Q: What does rSCAN give for LiAg3 (space group I4/mmm)?
A: The density of states within about 0.2 eV of the Fermi energy is 0.280 states/eV per atom and the ⟨vF⟩ is 11.28 10⁵ m/s.

Task: estimate the r²SCAN result for CuCd (space group Pm-3m) (+1% biaxial strain in the (001) plane).
Answer: density of states within about 0.2 eV of the Fermi energy 0.249 states/eV per atom, ⟨vF⟩ 14.55 10⁵ m/s and average in-plane stress (σxx + σyy)/2 (tensile > 0) 0.659 GPa

Q: What does GGA-PBEsol give for CaAgGaSb2 (space group P3m1) ((10-10) biaxial strain, ε∥ = +1%, ε⊥ = 0)?
A: The density of states within about 0.2 eV of the Fermi energy is 0.289 states/eV per atom, the E_strained − E_unstrained is 1.182 meV per atom and the average in-plane stress (σxx + σyy)/2 (tensile > 0) is 0.815 GPa.

Q: What does GGA-PBE give for a sheet of ZrSnTe4?
A: The density of states within about 0.2 eV of the Fermi energy is 0.314 states/eV per atom.

Task: estimate the DFT-LDA result for FePtNi6 (space group Fm-3m) (ε_[111] = -4.5%, uniaxial).
Answer: density of states within about 0.2 eV of the Fermi energy 1.173 states/eV per atom, spin polarization near EF -61.19 % and highest spin moment of any atom 2.869 Bohr magnetons

Task: estimate the PW91 result for WAl2 (space group Fm-3m).
Answer: density of states within about 0.2 eV of the Fermi energy 1.154 states/eV per atom and ⟨vF⟩ 3.768 10⁵ m/s

Task: estimate the GGA-PBE result for AlAg (space group Pm-3m).
Answer: density of states within about 0.2 eV of the Fermi energy 0.443 states/eV per atom and ⟨vF⟩ 9.149 10⁵ m/s

Task: estimate the WC result for Ta (space group Im-3m).
Answer: density of states within about 0.2 eV of the Fermi energy 1.317 states/eV per atom, ⟨vF⟩ 6.101 10⁵ m/s, VRH shear modulus G 64.68 GPa, Young's modulus (Voigt–Reuss–Hill average) 175.7 GPa, elastic stiffness c11 279.2 GPa and elastic stiffness c12 169.7 GPa
In the lab, it shows a shear modulus of 70 GPa, a Young's modulus of 185.7 GPa (isotropic), a C11 of 260.9 GPa (single crystal, 300 K) and a C12 of 161 GPa (bcc, single crystal, 298 K).

Task: estimate the GGA-PBEsol result for a two-dimensional (2D) nanosheet of NbMoSe4.
Answer: density of states within about 0.2 eV of the Fermi energy 0.681 states/eV per atom

Q: What does LAK give for ordered Hf0.5Ti0.5N (space group P4/mmm) ((001) biaxial strain, ε∥ = +2%, ε⊥ = 0)?
A: The density of states within about 0.2 eV of the Fermi energy is 0.441 states/eV per atom, the ⟨vF⟩ is 6.995 10⁵ m/s and the average in-plane stress (σxx + σyy)/2 (tensile > 0) is 11.97 GPa.

Task: estimate the r²SCAN result for ordered Ge0.5SiSn0.5C (space group Imm2) ((010) in-plane biaxial strain of -0.75%).
Answer: density of states within about 0.2 eV of the Fermi energy 0.231 states/eV per atom, E_strained − E_unstrained 1.568 meV per atom and average in-plane stress (σxx + σyy)/2 (tensile > 0) -2.256 GPa

Q: What does GGA-PBEsol give for D03 Mn3Si (remark: doubtful)?
A: The density of states within about 0.2 eV of the Fermi energy is 0.931 states/eV per atom, the ⟨vF⟩ is 1.799 10⁵ m/s, the spin polarization near EF is 75.87 % and the highest spin moment of any atom is 2.240 Bohr magnetons.
In experiments on it, the ordered moment is 0.19 μB (DO3, for Mn, A,C site).

Task: estimate the r2SCAN+rVV10 result for FeCoNi (space group Imm2) ((001) in-plane biaxial strain of +3%).
Answer: density of states within about 0.2 eV of the Fermi energy 0.954 states/eV per atom, ⟨vF⟩ 2.901 10⁵ m/s, spin polarization near EF -70.98 % and highest spin moment of any atom 2.944 Bohr magnetons

Q: What does r²SCAN give for Ir2B3 (space group C2/m) (ε_[001] = +1.5%, uniaxial)?
A: The density of states within about 0.2 eV of the Fermi energy is 0.300 states/eV per atom, the E_strained − E_unstrained is 1.147 meV per atom and the applied uniaxial stress (σ > 0 for tension) is 1.935 GPa.

Q: What does GGA-PBE give for HfTaC2 (space group R-3m)?
A: The density of states within about 0.2 eV of the Fermi energy is 0.282 states/eV per atom and the ⟨vF⟩ is 7.394 10⁵ m/s.

Q: What does rSCAN give for Ba2TaSnO6 (space group P4/mmm) (+3.6% biaxial strain in the (001) plane)?
A: The density of states within about 0.2 eV of the Fermi energy is 0.102 states/eV per atom.

Task: estimate the DFT-LDA result for WAs (space group P63mc).
Answer: density of states within about 0.2 eV of the Fermi energy 0.980 states/eV per atom

Task: estimate the vdW-DF-cx result for gamma-TiAl (space group P4/mmm).
Answer: density of states within about 0.2 eV of the Fermi energy 0.905 states/eV per atom and ⟨vF⟩ 3.655 10⁵ m/s

Task: estimate the LDA (VWN) result for WVAs2Cl2 (space group P-6m2).
Answer: density of states within about 0.2 eV of the Fermi energy 0.618 states/eV per atom

Q: What does PW91 give for ZrWN2 (space group P-6m2)?
A: The density of states within about 0.2 eV of the Fermi energy is 0.226 states/eV per atom and the ⟨vF⟩ is 2.855 10⁵ m/s.

Task: estimate the DFT-LDA result for CuSn2ZnO4 (space group P4mm) (external pressure of 2 GPa).
Answer: density of states within about 0.2 eV of the Fermi energy 0.205 states/eV per atom

Q: What does GGA-PBE give for ZnRuPBi (space group R3m) (lattice fixed to that of CdRuPBi)?
A: The density of states within about 0.2 eV of the Fermi energy is 0.702 states/eV per atom and the ⟨vF⟩ is 4.292 10⁵ m/s.

Q: What does GGA-PBEsol give for Ga2O2Se (space group I4/mmm)?
A: The density of states within about 0.2 eV of the Fermi energy is 0.178 states/eV per atom.

Q: What does GGA-PBE give for Ag2SeP (space group R-3m) (external pressure of 2.5 GPa)?
A: The density of states within about 0.2 eV of the Fermi energy is 0.491 states/eV per atom and the ⟨vF⟩ is 6.836 10⁵ m/s.

Task: estimate the LAK result for ordered Zr0.5Ti0.5N (space group C2/m).
Answer: density of states within about 0.2 eV of the Fermi energy 0.398 states/eV per atom

Task: estimate the rev-vdW-DF2 result for SnWSe4 (space group P2/m) (external pressure of 1 GPa).
Answer: density of states within about 0.2 eV of the Fermi energy 0.396 states/eV per atom

Q: What does GGA-PBEsol give for B2 ScAl (space group Pm-3m)?
A: The density of states within about 0.2 eV of the Fermi energy is 0.398 states/eV per atom, the ⟨vF⟩ is 4.522 10⁵ m/s, the VRH shear modulus G is 44.53 GPa, the Young's modulus (Voigt–Reuss–Hill average) is 113.0 GPa, the elastic stiffness c11 is 97.86 GPa and the elastic stiffness c12 is 73.05 GPa.

Q: What does r²SCAN give for PtAg3 (space group Pm-3m)?
A: The density of states within about 0.2 eV of the Fermi energy is 0.256 states/eV per atom and the ⟨vF⟩ is 9.493 10⁵ m/s.

Q: What does r²SCAN give for NbMoAs2 (space group P-6m2)?
A: The density of states within about 0.2 eV of the Fermi energy is 0.653 states/eV per atom.

Q: What does GGA-PBE give for HfRu (space group Pm-3m) (lattice fixed to that of HfCo)?
A: The density of states within about 0.2 eV of the Fermi energy is 0.223 states/eV per atom, the ⟨vF⟩ is 8.370 10⁵ m/s, the VRH shear modulus G is 124.2 GPa, the Young's modulus (Voigt–Reuss–Hill average) is 324.9 GPa, the elastic stiffness c11 is 485.0 GPa and the elastic stiffness c12 is 179.8 GPa.

Q: What does WC give for FePt2Cu (space group P4/mmm) (remark: not the ground state)?
A: The density of states within about 0.2 eV of the Fermi energy is 0.751 states/eV per atom, the ⟨vF⟩ is 3.671 10⁵ m/s, the spin polarization near EF is -58.33 % and the highest spin moment of any atom is 3.156 Bohr magnetons.

Q: What does GGA-PBEsol give for Cs2AgGaCl6 (space group P4/mmm) (at 4 GPa)?
A: The density of states within about 0.2 eV of the Fermi energy is 0.102 states/eV per atom.